Task: estimate the DFT (PBEsol) result for YCuNiB2C in I-4m2.
Answer: enthalpy of formation -0.42 eV per atom

Task: estimate the DFT (PBEsol) result for HfSeH2 in Pmn2_1, No. 31.
Answer: incompressibility 112 GPa

Q: What does HISS+SOC give for SnBiAgS4 in Imma, No. 74?
A: The calculated VBM–CBM gap is 1.05 eV.

Q: What does r2SCAN meta-GGA give for ZnAgRbS2 in C2/c, No. 15?
A: The ρ is 4.470 g/cc, the nearest-neighbor distance averaged over all atoms is 2.614 Å, the length of lattice vector a is 7.901 Å, the cell length b is 11.12 Å, the cell length c is 6.483 Å and the cell angle beta (conventional cell) is 122.7 degrees.

Task: estimate the HSE06 hybrid DFT result for HfCdF6 in Fm-3m, No. 225 (on the lattice of ZnHfF6).
Answer: calculated minimum direct band gap 8.907 eV

Q: What does PET-MAD-S 1.6 (machine-learned potential) give for Al3GaBAs5 in R3m, No. 160?
A: The softest optical mode frequency at q = 0 (negative if unstable) is 51.10 cm⁻¹.

When unstrained V3Ge (Pm-3n) is measured, the volume is 13.61 Å³/atom (diffraction).
Task: estimate the PET-OMAD-S (machine-learned potential) result for A15 V3Ge (-0.5% uniaxial strain along [001]).
Answer: mean atomic volume 13.0 Å^3/atom

Q: What does DFT (PBEsol) give for L11 PtCu in R-3m?
A: The enthalpy of formation is -0.15 eV per atom.